| crystal | space group | case | functional | remark | result | observed |
|---|---|---|---|---|---|---|
| Mo2S3Te3W | - | nanosheet | DFT-PBE | - | mean nearest-neighbour (NN) spacing 2.527 Å; vertical height h between the lowest and highest atoms 3.379 Å; lattice parameter a 5.835 Å; average bond length from W to its 6 closest atoms 2.580 Å; average bond length from Mo to its 6 closest atoms 2.582 Å | - |
| platinum disulphide | P-3m1 | nanosheet, 1 layer | DFT (LDA) | - | ionization energy 6.56 eV | - |
| β-indium(II) selenide | - | nanosheet, 1 layer | PBE+D4 | - | ionization energy 6.11 eV | - |
| PtAl | P4/mmm | (110) surface, 9.0 Å film | DFT-PBEsol | - | mean nearest-neighbour (NN) spacing 2.591 Å; geometric slab thickness excluding atomic radii 6.748 Å; shortest nearest-neighbor distance 2.533 Å | - |
| GaInTe2 | - | neutral indium vacancy (site 2 of 2) in a sheet, 36-atom cell, from the pure elements | DFT-PBE | - | energy of formation 2.36 eV | - |
| Cd8SSe7 | Pm | As substituting for Se (site 6 of 7), 14.3% As | DFT (LDA) | - | lattice parameter a 10.16 Å; cell parameter along the b axis 4.139 Å; lattice parameter c 10.17 Å; average nearest-neighbor distance at the 4-coordinate dopant site 2.586 Å; volumetric strain based on volume per atom -0.419 % | - |
| HfZrV2S3Se5 | - | sheet | DFT (LDA) | doubtful: it includes the strain energy of another functional's geometry | ΔEf -1.06 eV/atom | - |
| D019 WCo3 | P63/mmc | Cu substituting for Co, 1 in 18 | DFT-r2SCAN | - | density of electronic states g(E) within roughly 0.4 eV on either side of the Fermi level 0.620 states/eV per atom; spin polarisation of the electronic states near the Fermi level -0.29 %; net μ_spin per cell 10.38 μ_B; maximum atom-resolved spin moment 0.984 μ_B | - |
| (110) CuLa2Si surface | P4/mmm | 10.3 Å film | DFT (LDA) | - | work function φ 3.33 eV | - |
| (100) AlIn2Sb3 surface | I-4m2 | 6.9 Å film | HSE06@PBE | - | ionization energy 4.95 eV | - |
| (11-20) AlAs3GaIn surface | P3m1 | 4.1 Å film | revPBE | - | ionization energy 5.14 eV | - |
| (001) CN2NbTi2 surface | Immm | 13.7 Å film | DFT-PBE | doubtful: it includes the strain energy of another functional's geometry | surface formation energy 2.44 J/m² | - |
| calcite-type scandium orthoborate | - | - | DFT-r2SCAN | - | lattice parameter a 4.775 Å; lattice parameter c 15.32 Å | a = 4.76, c = 15.3 Å (G0_1 type) |
| α-cristobalite SiO2 | P41212 | (001) surface, 5.3 Å film | PW91 | doubtful: it includes the strain energy of another functional's geometry | surface formation energy 1.99 J/m² | SiO2 (amorphous): mean surface energy = 0.259 J/m² (296 K, surface in air, HF solution calorimetry) |
| t-zirconium(IV) oxide | - | - | LAK | doubtful: it includes the strain energy of another functional's geometry | ΔEf -3.78 eV/atom | ZrO2 (monoclinic, P21/c): formation enthalpy = -1100.6 kJ/mol (298 K) |
| OTi3 | P-31c | substitutional chlorine on the oxygen site (site 1 of 2), 1 in 12 | DFT-PBE | - | substitution energy E_sub 5.14 eV | - |
| indium monoarsenide | - | (110)-oriented slab, about 9 Å thick, with N for the outermost As | DFT-PBE | - | calculated band-gap energy 0.18 eV | - |
| SrSi2 | P4332 | (001) surface, 9.7 Å film | DFT-HSE06 | - | work function φ 3.82 eV | - |
| rock-salt CsCl | Fm-3m | (110) surface, 17.5 Å film | WC | - | conduction band minimum below the vacuum level 0.58 eV | - |
| AlB3N4 | - | sheet | revPBE | - | ionization energy 5.63 eV | - |
| Ge6Si5Sn | Pmm2 | neutral tin antisite on the germanium site (site 4 of 4), 24-atom cell | DFT-PBEsol | - | average outward displacement of the defect's nearest neighbors 0.122 Å; largest atomic shift in the host crystal 0.132 Å | - |
| HfPtS4 | P2/m | nanosheet, 2 layers | PBE+D3(BJ) | - | ionization energy 6.10 eV | - |
| Na4BrCl3 | Pm-3m | - | DFT-PBEsol | - | average volume per atom 23.2 Å^3/atom | - |
| HfZrO4 | I41/a | neutral O vacancy, 24-atom cell, from the pure elements | SevenNet-0 (machine-learned potential) | - | energy of formation 6.32 eV | - |
| In3Lu | Pm-3m | substitutional zirconium on the lutetium site, 1 in 8 | DFT-PBE | - | density of electronic states g(E) within roughly 0.4 eV on either side of the Fermi level 0.370 states/eV per atom | - |
| lithium zinc thiophosphate | I-4 | - | DFT-PBEsol | - | lattice parameter a 5.720 Å; lattice parameter c 8.881 Å; volumetric mass density 2.647 g cm⁻³; mean nearest-neighbour (NN) spacing 2.143 Å; shortest nearest-neighbor distance 2.054 Å | a = 5.738, c = 8.914 Å (diffraction) |
| Heusler GeLiPd2 | - | substitutional aluminum on the germanium site, 25% Al | DFT-r2SCAN | - | density of electronic states g(E) within roughly 0.4 eV on either side of the Fermi level 0.427 states/eV per atom | - |
| FeCo | Cmmm | (010) surface, 4.0 Å film | DFT-PBE | - | spin polarisation of the electronic states near the Fermi level -66.66 %; maximum atom-resolved spin moment 2.863 μ_B | - |
| CGe2Si3 | Imm2 | substitutional gallium on the silicon site (next to 2 C), under +1.6% of biaxial strain in the (001) plane (on the ordered crystal's own axes), 6.67% Ga | DFT-PBEsol | - | lattice parameter a 3.657 Å; cell parameter along the b axis 11.12 Å; lattice parameter c 5.148 Å; average nearest-neighbor distance at the 2-coordinate dopant site 2.275 Å; volumetric strain based on volume per atom 1.054 % | - |
| (010) HfO4Sn surface | Cmmm | 3.4 Å film | DFT-PBE | - | mean nearest-neighbour (NN) spacing 2.053 Å; geometric slab thickness excluding atomic radii 2.621 Å; shortest nearest-neighbor distance 2.029 Å | - |
| ilmenite-type lithium metaniobate | R-3 | neutral lithium vacancy, 40-atom cell, from the pure elements | DFT-PBEsol | - | energy of formation 5.62 eV | - |
| Hf2Zr2CN3 | R-3m | neutral C vacancy, 32-atom cell | optB88-vdW | - | density of electronic states g(E) within roughly 0.4 eV on either side of the Fermi level 0.292 states/eV per atom | - |